With AM05, we obtain for tetragonal Al3As2Sb [I-4m2, no. 119] a min. optical phonon freq. at Γ (imag. as negative) of 69.24 cm⁻¹.
Calculations on orthorhombic TiSiO4 [Cmmm, no. 65] with LDA yield a ΔEf of -3.17 eV per atom.
Calculations on rhombohedral Y4Se3 [R-3m, no. 166] with r²SCAN yield a density of states N(E) averaged over approximately EF ± 0.2 eV of 0.553 states/eV per atom, a polycrystalline shear modulus in the Voigt-Reuss-Hill approximation of 38.25 GPa, an isotropic Young's modulus in the Voigt–Reuss–Hill (VRH) scheme of 97.27 GPa, a C11 of 124.0 GPa, a C12 of 30.60 GPa and a C13 of 54.49 GPa.
Calculations on cubic LaYAl2O6 [Fm-3m, no. 225] with GGA-PBE (remark: doubtful: it includes the strain energy of another functional's geometry) yield a ΔEf of -3.19 eV per atom.
With PBE+D3, we obtain for orthorhombic Zn3SeTe2 [Cmc2_1, no. 36] (under biaxial strain of +1.5% in the (001) plane) a ΔE vs. the undeformed cell of 3.904 meV/atom and an average of the two in-plane principal stresses (tension taken as positive) of 1.456 GPa.
With GW (G₀W₀@PBE), we obtain for trigonal GaAlN2 [P3m1, no. 156] (P3m1 chemical order, 17% hetero-pairs) a calculated band-gap energy of 3.96 eV.
With PW91+U, we obtain for monoclinic Ag2CoSnO4 [C2/m, no. 12] (nonmagnetic calculation) (remark: doubtful: it includes the strain energy of another functional's geometry) an energy difference ΔE relative to the calculation started from ferromagnetic (FM) order of 1263 meV per Co atom.
With RPBE, we obtain for trigonal ScCuS2 [P3m1, no. 156] (uniaxial strain ε = -2.4% along [0001]) a volume of 18.8 Å^3/atom. In experiments on unstrained ScCuS2 (P3m1), the volume is 18.40 Å³/atom (diffraction).